Rh4Hf4Sb3As [P-43m] by hybrid DFT (HSE06) -> calculated electronic band gap 1.5 eV
Na2HCl [P4/mmm] by DFT (LDA) -> calculated electronic band gap 3.3 eV
Co4RhTa [F-43m] by DFT (r2SCAN) -> calculated electronic band gap 0.0 eV
AlLaO [P4/nmm], ε_biax = +2% in the (001) plane, all other strains zero by hybrid DFT (HSE06) -> calculated electronic band gap 0.0 eV
C6H6N2O4S [Cc], at 4.5 GPa by rVV10 -> calculated electronic band gap 2.2 eV
Al4Ga2N3P3 [Cm], ε_biax = +2% in the (100) plane by TPSS -> calculated electronic band gap 0.4 eV
AgCuAsO3 [Pc] by HSE12s+SOC -> calculated electronic band gap 2.4 eV
Mn2AlB2 MAB phase [Cmmm], +2% uniaxial strain along [001] by HISS -> calculated electronic band gap 0.0 eV [experiment: unstrained Mn2AlB2 (Cmmm): band gap = 0 eV (metallic, no gap)]